First-principles data

r²SCAN run on barium bismuth antimonide (Ba2BiSb2) (Immm, No. 71) finished: solar absorptivity of a planar surface = 54 %, quasi-static Q_LSPR (−ε1/ε2) at 633 nm = 0.00, reflectance (633 nm) = 47 %, visible light transmission (VLT) at 10 nm film thickness = 37 %, difference in %R between polarizations (λ = 633 nm) = 37 points
r²SCAN run on Na-Tm-Pb compound NaTmPb2 (P4/mmm, No. 123) finished: V/N = 27.9 Å³ per atom
optB86b-vdW run on lithium magnesium zinc antimonide (Li2MgZnSb2) (I-42d, No. 122) finished: ρ_calc = 4.20 g/cm³
r²SCAN run on Ti-Pt compound TiPt3 (I4/mmm, No. 139) finished: ρ_calc = 17.28 g/cm³, decomposition energy (negative if stable) = 37 meV/atom, density of states at the Fermi energy = 0.50 per eV per atom
r2SCAN+rVV10 run on AgBa2LiPo4 (P-4m2, No. 115) finished: magnetic moment = 0.00 μB/atom
r²SCAN run on Ca5Sb6P2 (C2/m, No. 12) finished: magnetic moment = 0.00 μB/atom
r2SCAN+U run on wurtzite MnO finished: V/N = 13.3 Å³ per atom [experiment: volume = 13.26 Å³/atom (diffraction)]
r²SCAN run on Ba-Ni-Cu compound Ba2NiCu (P63/mmc, No. 194) finished: ρ_calc = 4.80 g/cm³, decomposition energy (negative if stable) = 31 meV/atom, cohesive energy = 3.15 eV atom⁻¹, density of states at the Fermi energy = 1.19 per eV per atom
r²SCAN run on Th-Bi compound ThBi (Fm-3m, No. 225) finished: magnetic moment = 0.00 μB/atom
r²SCAN run on strontium calcium silicide (SrCaSi) (Pnma, No. 62) (remark: without LO-TO splitting) finished: maximum zone-center phonon frequency (no LO-TO splitting) = 245 1/cm
r²SCAN run on Pb(BH4)2 (P-3m1) finished: ΔEf = -0.02 eV atom⁻¹
r²SCAN run on magnesium ruthenium germanide (MgRuGe) (P4/nmm, No. 129) finished: solar absorptivity of a planar surface = 49 %, quasi-static Q_LSPR (−ε1/ε2) at 633 nm = 0.01, reflectance (633 nm) = 57 %, visible light transmission (VLT) at 10 nm film thickness = 27 %, difference in %R between polarizations (λ = 633 nm) = 11 points, Ep,mid/Ep,max of the three principal plasma energies = 1
r2SCAN+rVV10 run on cesium nickel phosphide (Cs3Ni2P2) (C2/m, No. 12) finished: magnetic moment = 0.00 μB/atom
r²SCAN run on Au2Zn (I4/mmm) finished: magnetic moment = 0.00 μB/atom
linear response in PBEsol run on Sc-Zr-Sn compound ScZr2Sn (P4/mmm, No. 123) finished: EPC constant λ = 0.90
a learned potential, which relaxed it where DFT didn't run on RbCu4P3 (P4/mmm) finished: volume from machine-learning force field relaxation without DFT refinement = 17.66 Å³ per atom, formation energy of the structure optimised solely with a machine-learnt potential = -0.097 eV atom⁻¹, energy above the convex hull after relaxation with a machine-learned potential alone = 124 meV/atom